{"compound": "ordered Mg0.75Zn0.25O", "space_group": "P-6m2", "system": "+3% uniaxial strain along [11-20], other dimensions held", "method": "HSE06", "calculated electronic band gap [eV]": 3.97}
{"compound": "Mg4SiGe3N8", "space_group": "P1", "method": "PBEsol", "hole conductivity effective mass (directional harmonic mean) [mₑ]": 1.768, "shear modulus (VRH average) [GPa]": 88.31, "Hill Young's modulus EH [GPa]": 223.8, "largest normal-mode wavenumber at the simulation cell's Brillouin-zone center [cm^-1]": 841.5, "alloy formation enthalpy from the Pna21 parent compounds MgSiN2 and MgGeN2 [meV atom⁻¹]": 3.494, "VRH Poisson's ratio": 0.267}
{"compound": "β-cristobalite SiO2", "space_group": "I-42d", "system": "+3% uniaxial strain along [100]", "method": "PBEsol", "min. optical phonon freq. at Γ (imag. as negative) [cm^-1]": 98.89}
{"compound": "CrB-type MnB", "method": "HSE06", "calculated electronic band gap [eV]": 0.00, "measured": "MnB (Pnma): band gap = 0 eV (a metal, no gap)"}
{"compound": "Al2In4PSb5", "space_group": "P3m1", "method": "GAM", "atomic volume [A^3/atom]": 33.8}
{"compound": "CuPdLaY", "space_group": "F-43m", "method": "HSE06", "enthalpy of formation [eV per atom]": -0.56}
{"compound": "RuTiO3", "space_group": "R-3", "method": "HISS", "atomic volume [A^3/atom]": 10.3}
{"compound": "Mo4WTa", "space_group": "Cmmm", "system": "-1% biaxial strain in the (010) plane", "method": "HSE06", "atomic volume [A^3/atom]": 15.6}
{"compound": "tungstenite (WS2)", "space_group": "P63/mmc", "system": "-4.5% uniaxial strain along [1-100], other dimensions held", "method": "HLE16", "calculated Eg (direct) [eV]": 1.899, "measured": "WS2 (P63/mmc): smallest direct gap = 1.97 eV (roughly, as the A exciton's energy, at an unstated temperature, by spectroscopic ellipsometry, on exfoliated multilayer flakes)"}
{"compound": "AuBaP", "space_group": "I41md", "method": "r2SCAN", "enthalpy of formation [eV per atom]": -1.01}
{"compound": "PdNiRh4La2B2", "space_group": "I4/mmm", "system": "-1.5% uniaxial strain along [001]", "method": "r2SCAN", "average strain perpendicular to the loading direction [%]": 0.407}
{"compound": "Cu2Ni3Ti", "space_group": "P4/mmm", "method": "r²SCAN+SOC", "DOS within ~0.2 eV of EF [states/eV per atom]": 0.483}